Simulation summary

[r2SCAN+rVV10] C13H14Br2Ti (C2/c): hydrostatic pressure coefficient of the energy gap = -56.4 meV/GPa, calculated slope of E_g versus the natural logarithm of volume = 0.64 eV, calculated direct band gap deformation potential ∂E_g,dir/∂ln V = 0.60 eV, incompressibility K = 11.3 GPa
[r2SCAN] BaAs2O6 (P-31m): hydrostatic pressure coefficient of the energy gap = 64.2 meV/GPa, calculated slope of E_g versus the natural logarithm of volume = -7.36 eV, calculated direct band gap deformation potential ∂E_g,dir/∂ln V = -8.31 eV, incompressibility K = 115 GPa
[r2SCAN] cubic perovskite LiBaF₃: hydrostatic pressure coefficient of the energy gap = 22.4 meV/GPa, calculated slope of E_g versus the natural logarithm of volume = -1.80 eV, calculated direct band gap deformation potential ∂E_g,dir/∂ln V = -1.80 eV, incompressibility K = 80.1 GPa; vs measured: bulk modulus 74.24 GPa (single crystal, 293 K, adiabatic, ultrasonic pulse)
[r2SCAN] Sr₃In(BO₃)₃ (R3̄): hydrostatic pressure coefficient of the energy gap = 72.9 meV/GPa, calculated slope of E_g versus the natural logarithm of volume = -6.41 eV, calculated direct band gap deformation potential ∂E_g,dir/∂ln V = -7.00 eV, incompressibility K = 87.8 GPa
[r2SCAN] LaSbO₄ (P2₁/c): hydrostatic pressure coefficient of the energy gap = 38.8 meV/GPa, calculated slope of E_g versus the natural logarithm of volume = -5.62 eV, incompressibility K = 145 GPa
[r2SCAN+U] beta-KCeF₄: hydrostatic pressure coefficient of the energy gap = -4.2 meV/GPa, calculated slope of E_g versus the natural logarithm of volume = 0.25 eV, calculated direct band gap deformation potential ∂E_g,dir/∂ln V = 0.30 eV, fractional change in magnetic moment per fractional change in volume = 0.01, incompressibility K = 60.2 GPa
[r2SCAN] ZnSnF₆ (R3̄): hydrostatic pressure coefficient of the energy gap = 24.1 meV/GPa, calculated slope of E_g versus the natural logarithm of volume = -0.53 eV, calculated direct band gap deformation potential ∂E_g,dir/∂ln V = -0.53 eV, incompressibility K = 21.9 GPa
[r2SCAN+rVV10] Ba₂BiInSe₅ (Cmc2₁): hydrostatic pressure coefficient of the energy gap = -8.8 meV/GPa, calculated slope of E_g versus the natural logarithm of volume = 0.35 eV, calculated direct band gap deformation potential ∂E_g,dir/∂ln V = 0.16 eV, incompressibility K = 40.1 GPa
[r2SCAN] AgVF₆ (P4₂/mcm): hydrostatic pressure coefficient of the energy gap = -66.7 meV/GPa, calculated slope of E_g versus the natural logarithm of volume = 2.95 eV, calculated direct band gap deformation potential ∂E_g,dir/∂ln V = 2.95 eV, incompressibility K = 44.3 GPa
[r2SCAN] CaAg2(CO3)2 (R-3): hydrostatic pressure coefficient of the energy gap = 27.2 meV/GPa, calculated slope of E_g versus the natural logarithm of volume = -1.92 eV, calculated direct band gap deformation potential ∂E_g,dir/∂ln V = -1.26 eV, incompressibility K = 70.6 GPa
[r2SCAN+rVV10] C₁₂H₇N₃OS (Cc): hydrostatic pressure coefficient of the energy gap = -93.9 meV/GPa, calculated slope of E_g versus the natural logarithm of volume = 1.18 eV, calculated direct band gap deformation potential ∂E_g,dir/∂ln V = 1.22 eV, incompressibility K = 12.5 GPa
[r2SCAN+rVV10] Ba₅Bi₂ (C2/c): hydrostatic pressure coefficient of the energy gap = -53.2 meV/GPa, calculated slope of E_g versus the natural logarithm of volume = 0.95 eV, calculated direct band gap deformation potential ∂E_g,dir/∂ln V = 1.04 eV, fractional change in magnetic moment per fractional change in volume = 0.12, incompressibility K = 17.8 GPa
[r2SCAN+rVV10] MnSn₄Te₅ (I4): hydrostatic pressure coefficient of the energy gap = -90.8 meV/GPa, calculated slope of E_g versus the natural logarithm of volume = 3.76 eV, calculated direct band gap deformation potential ∂E_g,dir/∂ln V = 3.47 eV, fractional change in magnetic moment per fractional change in volume = 0.07, incompressibility K = 41.4 GPa
[r2SCAN] CaLaMgAl2Si3O12(OH) (P21/m): hydrostatic pressure coefficient of the energy gap = 56.1 meV/GPa, calculated slope of E_g versus the natural logarithm of volume = -7.43 eV, calculated direct band gap deformation potential ∂E_g,dir/∂ln V = -7.47 eV, incompressibility K = 132 GPa
[r2SCAN+U] FeInCrF₆ (C2): hydrostatic pressure coefficient of the energy gap = -5.5 meV/GPa, calculated slope of E_g versus the natural logarithm of volume = 0.19 eV, fractional change in magnetic moment per fractional change in volume = 0.01, incompressibility K = 35.3 GPa
[r2SCAN] Gd₂O₃ (R3̄c): hydrostatic pressure coefficient of the energy gap = -3.2 meV/GPa, calculated slope of E_g versus the natural logarithm of volume = 0.41 eV, calculated direct band gap deformation potential ∂E_g,dir/∂ln V = 0.08 eV, fractional change in magnetic moment per fractional change in volume = 0.02, incompressibility K = 131 GPa; vs measured: Gd2O3 (Ia-3): bulk modulus 134 GPa (powder, equation of state)
[r2SCAN] BaCdAsF (P4/nmm): hydrostatic pressure coefficient of the energy gap = -2.9 meV/GPa, calculated slope of E_g versus the natural logarithm of volume = 0.14 eV, calculated direct band gap deformation potential ∂E_g,dir/∂ln V = 0.14 eV, incompressibility K = 48.5 GPa
[r2SCAN+rVV10] C10H8CuN2O6PV (P-1): hydrostatic pressure coefficient of the energy gap = -1.7 meV/GPa, calculated slope of E_g versus the natural logarithm of volume = 0.03 eV, calculated direct band gap deformation potential ∂E_g,dir/∂ln V = -0.04 eV, incompressibility K = 20.0 GPa
[r2SCAN] K₂Li₂HfSe₄ (C2/m): hydrostatic pressure coefficient of the energy gap = -45.5 meV/GPa, calculated slope of E_g versus the natural logarithm of volume = 1.55 eV, calculated direct band gap deformation potential ∂E_g,dir/∂ln V = 1.55 eV, incompressibility K = 34.2 GPa
[r2SCAN+rVV10] SrSnO₂ (Pmmn): hydrostatic pressure coefficient of the energy gap = -11.1 meV/GPa, calculated slope of E_g versus the natural logarithm of volume = 0.36 eV, calculated direct band gap deformation potential ∂E_g,dir/∂ln V = 0.25 eV, incompressibility K = 32.8 GPa
[r2SCAN+U] BaCoNb₂O₈ (P1̄): hydrostatic pressure coefficient of the energy gap = -67.3 meV/GPa, calculated slope of E_g versus the natural logarithm of volume = 2.44 eV, calculated direct band gap deformation potential ∂E_g,dir/∂ln V = 2.44 eV, fractional change in magnetic moment per fractional change in volume = 0.20, incompressibility K = 36.3 GPa
[r2SCAN] MgO (P63mc): hydrostatic pressure coefficient of the energy gap = 45.5 meV/GPa, calculated slope of E_g versus the natural logarithm of volume = -5.72 eV, calculated direct band gap deformation potential ∂E_g,dir/∂ln V = -5.72 eV, incompressibility K = 126 GPa; vs measured: MgO (Fm-3m): bulk modulus 164 GPa
[r2SCAN] K₄PbF₆ (R3̄c): hydrostatic pressure coefficient of the energy gap = 62.2 meV/GPa, calculated slope of E_g versus the natural logarithm of volume = -1.57 eV, calculated direct band gap deformation potential ∂E_g,dir/∂ln V = -1.43 eV, incompressibility K = 25.3 GPa
[r2SCAN] Ca2BiGaO6 (P21/c): hydrostatic pressure coefficient of the energy gap = 43.4 meV/GPa, calculated slope of E_g versus the natural logarithm of volume = -6.63 eV, calculated direct band gap deformation potential ∂E_g,dir/∂ln V = -7.19 eV, incompressibility K = 153 GPa